First-principles data

r2SCAN+rVV10 run on FeTi2O5 in Cmcm, (001) surface, 10.0 Å film finished: largest spin moment on one atom = 3.476 μB
r2SCAN+rVV10 run on tetragonal Sr₂FeReO₆, (100) face, thickness t = 5.5 Å finished: largest spin moment on one atom = 3.207 μB
PBEsol+SOC run on ordered BaZr₀.₅Ti₀.₅N₂ in P4mm, point defect C_N (next to 1 Zr), 1-in-16 replacement finished: largest spin moment on one atom = 0.289 μB, largest orbital moment on one atom, in size = 0.036 μB
r2SCAN run on CsRb₂IrO₄ in I4̄m2, neutral point defect v_O, calculated in a cell of 32 atoms finished: largest spin moment on one atom = 1.037 μB
r2SCAN run on Ba4MnTaO8 in Cmmm finished: largest spin moment on one atom = 3.717 μB
r2SCAN run on Na2PbMnBr6 in R3 finished: largest spin moment on one atom = 4.611 μB
HSE03 run on NiGeO₃ in R3̄, (112̄0) face, thickness t = 4.9 Å finished: largest spin moment on one atom = 1.720 μB
HISS run on CsScMnBr₆ in P312 finished: largest spin moment on one atom = 4.705 μB
HSE06+D3(BJ) run on VSn3SSe7 in Cm, sheet, 2 layers finished: largest spin moment on one atom = 1.429 μB
r2SCAN run on CsUAuTe₃ in Cmcm, (110) face, thickness t = 4.2 Å finished: largest spin moment on one atom = 2.397 μB
PBEsol run on Rb₃CrH₆ in Fm3̄m, (110) face, thickness t = 9.3 Å finished: largest spin moment on one atom = 2.251 μB
HISS run on CrTi₂Te₄ in C2/m, (110) face, thickness t = 3.6 Å finished: largest spin moment on one atom = 3.991 μB
HSEsol run on NpTe in Pm-3m, (110) surface, 7.8 Å film finished: largest spin moment on one atom = 4.158 μB
HSE06 run on Rb₂NaMnF₆, slab model of the (100) surface, ca. 12 Å thick finished: largest spin moment on one atom = 3.463 μB
HSE06 run on cubic Mo₄GaSe₈ finished: largest spin moment on one atom = 0.249 μB
HSE06 run on Ba₃ScIr₂O₉ in P3̄m1 finished: largest spin moment on one atom = 0.882 μB
vdW-DF2 run on GdNiSb in F4̄3m finished: largest spin moment on one atom = 6.770 μB
HSE03 run on Hf₃MnIr₂ in P4/mmm, (110) face, thickness t = 4.6 Å finished: largest spin moment on one atom = 3.957 μB
WC run on orthorhombic LaTaO₄, point defect Pd_Ta, doped with 25% palladium (remark: doubtful: the cells may be in different spin or electronic states, so their differences needn't come from the stated change) finished: largest spin moment on one atom = 0.595 μB
r2SCAN+rVV10 run on MgSc₂Co in P4/mmm finished: largest spin moment on one atom = 1.435 μB
HSE06 run on cubic spinel MgV₂O₄ (remark: not the ground state) finished: largest spin moment on one atom = 1.867 μB [lab value: ordered moment = 0.47 μB (for V, the component along c, at a low temperature, by neutron diffraction, on a single crystal)]
r2SCAN run on RbNiBr₃ in P6₃/mmc, (101̄0) face, thickness t = 12.5 Å (remark: not the ground state) finished: largest spin moment on one atom = 1.549 μB
HSE06 run on NiCr₂Te₄ in I4₁/amd (remark: doubtful) finished: largest spin moment on one atom = 3.209 μB
LAK run on M-YTaO₄ in C2/c, point defect Br_O (3-fold site), 1-in-16 replacement (remark: doubtful: differences from other cells or methods may come from unequal k-meshes, smearings or other settings) finished: largest spin moment on one atom = 0.523 μB